Within r2SCAN, ordered Mg0.5Zn0.5Te [R3m] is found to have a volume per atom of 31 Å³ per atom.
cubic magnesium germanide was studied in SevenNet-0 (machine-learned potential), where its volume per atom equals 22 Å³ per atom.
Within PET-MAD-S 1.6 (machine-learned potential), CsPbCl3 (cesium lead chloride) [I4/mcm] is found to have a volume per atom of 36 Å³ per atom. Experiment gives CsPbCl3 (Pm-3m) a volume of 35.22 Å³/atom (diffraction).
CsW2Se6 [Fd-3m] was studied in SevenNet-0 (machine-learned potential), where its volume per atom equals 31 Å³ per atom.
Within PET-OMat-S (machine-learned potential), anatase-type zirconia ((001) plane strained biaxially by -1.5%) is found to have a volume per atom of 14 Å³ per atom. In the lab, unstrained ZrO2 (P21/c) shows a volume of 11.73 Å³/atom (298 K, diffraction).
ordered In0.75Ga0.25Te0.5Se0.5 [P3m1] (uniaxial strain ε = -0.8% along [11-20]) was studied in PBE+D3(BJ), where its volume per atom equals 31 Å³ per atom.
VMo3Se8 [Imm2] was studied in rev-vdW-DF2, where its volume per atom equals 20 Å³ per atom.
Within PBE+D3(BJ), Sn3SSe5 [R3] (+0.75% biaxial strain in the (0001) plane) is found to have a volume per atom of 25 Å³ per atom.
Within rigid-ion Morse (force field), ordered Mg0.2Zn0.8O [C2/m] ((001) plane strained biaxially by -1%) is found to have a volume per atom of 9 Å³ per atom.
Within PBEsol, IrCu2Al [R3m] is found to have a volume per atom of 13 Å³ per atom.
ZrCoBi [F-43m] (uniaxial strain ε = -1.5% along [110]) was studied in PBEsol, where its volume per atom equals 19 Å³ per atom.
ordered Hf0.5Zr0.5NbO4 [I-4] was studied in SevenNet-0 (machine-learned potential), where its volume per atom equals 11 Å³ per atom.